Simulation summary

1. Li2CrSe2 (No. 115): GGA-PBEsol (remark: without LO-TO splitting) highest zone-center phonon frequency 396 cm⁻¹
2. Se (No. 55): r2SCAN+D3(BJ) (remark: doubtful) mean Fermi velocity 12.01 10⁵ m/s
3. Mn5CdSe (No. 123), (001) plane strained biaxially by +0.8%: PET-OMat-S (machine-learned potential) volume 16.2 Å³ per atom
4. Cs2AgSbCl6 double perovskite (No. 225), (110) plane strained biaxially by -1%: GGA-PBEsol static dielectric constant 12.5
5. HfZrO4 (No. 7), (001) plane strained biaxially by -2.4%: GGA-PBE (remark: doubtful) mean electron effective mass 1.37 electron masses
6. Cr2OTeCl2 (No. 25): rev-vdW-DF2 density 3.945 g/cm³, mean distance to the nearest neighbour 2.241 Å, lattice constant a 3.158 Å, lattice constant b 5.619 Å, lattice constant c 7.555 Å, mean distance from the Cl site to its 2 nearest neighbours 2.343 Å
7. Mo, P = 4 GPa: GGA-PBEsol volume 15.1 Å³ per atom [experimental value: Mo (Im-3m) at ambient pressure: volume = 15.57 Å³/atom (diffraction)]
8. CoCuAl2 (No. 123): r2SCAN+rVV10 volume 12.0 Å³ per atom
9. Sc5GaN6 (No. 187): r²SCAN calculated smallest direct gap 1.966 eV
10. TaAlCSi (No. 160): GGA-PBE density of states within about 0.2 eV of the Fermi level 0.269 states/eV per atom, mean Fermi velocity 6.313 10⁵ m/s
11. MnFeNi (No. 156): PET-OMat-S (machine-learned potential) shear modulus (Hill average) 102.0 GPa, Young's modulus (Hill average) 232.8 GPa, elastic constant C11 267.0 GPa, elastic constant C12 41.37 GPa, elastic constant C13 6.00 GPa, elastic constant C33 332.8 GPa [experimental value: MnFeNi (alloy, Fm-3m): shear modulus = 76.1 GPa (293 K)]
12. TiAl (P-6m2): GGA-PBEsol lowest optical phonon at the zone centre (negative if imaginary) 183.0 cm⁻¹
13. SrScCu10 (No. 191): CHGNet 0.3.0 (machine-learned potential) volume 15.0 Å³ per atom
14. GeSi3 (No. 156), +1.6% [0001] uniaxial strain, lateral dimensions fixed: GGA-PBE calculated band gap 0.42 eV
15. CrTiCN (No. 47), +2.4% (001) biaxial strain, out-of-plane dimension fixed: PET-OMat-S (machine-learned potential) energy relative to the unstrained cell 18.90 meV/atom, mean in-plane stress, positive in tension 12.94 GPa
16. CdSn3O4 (No. 99): LDA mean electron effective mass 1.03 electron masses